formula	space group	case	experiment	theory	remark	work function [eV]
WMoSi4	Cmmm, No. 65	(100) face, slab thickness = 4.6 Å	-	DFT (PBE)	-	4.27
WTiO4	Cmmm, No. 65	(010) face, slab thickness = 13.7 Å	-	optB88-vdW	-	5.00
Pt3Au	Pm-3m, No. 221	(111) face, slab thickness = 4.6 Å	-	DFT (PBE)	-	5.60
Mo2C	Pbcn	(010) surface, 9.1 Å film	Mo2C (phase not stated): work function = 4.74 eV	DFT (PBE)	-	4.15
TiAl2	Cmmm	(100) surface, 7.9 Å film	-	RPBE	-	4.12
TaNb	-	slab cut parallel to the (010) plane, ~14 Å thick ({110} of the parent cubic lattice), outermost Nb replaced by Hf	-	PW91	-	4.58
BaNbMnAs2	I-4m2, No. 119	(100) face, slab thickness = 6.0 Å	-	DFT (PBEsol)	-	3.44
NiAs-type SnCu	-	(10-10) face, slab thickness = 3.6 Å	-	DFT (PBEsol)	-	4.34
Hf3CN2	P-3m1	(10-10) surface, 5.5 Å film	-	DFT (PBE)	-	3.86
Th2Al	I4/mcm, No. 140	(101) face, slab thickness = 13.5 Å	-	r2SCAN+SOC	-	3.17
RhCuAl2	P4/mmm	(110) surface, 6.3 Å film	-	DFT (PBE)	-	4.67
NbW	Cmme	(010) surface, 9.1 Å film	-	DFT (PBEsol)	-	4.36
Cu (copper)	-	slab cut parallel to the (0001) plane, thickness of about 10 Å, with substitution of the outermost Cu by Co	-	DFT-LDA	-	5.47
MoNiSi	F-43m, No. 216	(110) face, slab thickness = 5.9 Å	-	DFT (PBE)	-	4.43
Co2NiSi6	I4/mmm, No. 139	(100) face, slab thickness = 3.8 Å	-	DFT (PBEsol)	doubtful: the cell's symmetry or starting geometry may have kept it from a lower structure	4.80
MgGaN	P4/nmm	(100) surface, 6.3 Å film	-	DFT (PBE)	-	3.61
CoFe	P-6m2	(11-20) surface, 6.2 Å film	-	DFT (PBE)	-	4.23
RuNiGe2	P21	(100) surface, 14.3 Å film	-	DFT (PBE)	-	4.40
PtTe2 (platinum ditelluride)	P-3m1, No. 164	(10-10) face, slab thickness = 10.5 Å	PtTe2 (1T, P-3m1): work function = 4.65 eV (single crystal, (001) face, ultraviolet photoelectron spectroscopy)	DFT (PBEsol)	-	4.89
ZrTiPt2Si2	Pmn21, No. 31	(100) face, slab thickness = 5.8 Å	-	vdW-DF-C09	-	4.31
alpha-Bi2Pd	C2/m	(001) surface, 5.6 Å film	-	DFT (PBE)	-	4.14
Mn3Ir	-	slab cut parallel to the (0001) plane, thickness of about 8 Å, with substitution of the outermost Mn by Al	-	DFT (PBEsol)	-	4.72
In2TeSe	P4/mmm, No. 123	(110) face, slab thickness = 12.2 Å	-	DFT (PBE)	-	4.49
Bi (bismuth)	-	slab cut parallel to the (11-20) plane, ~12 Å thick	-	DFT (PBEsol)	-	4.30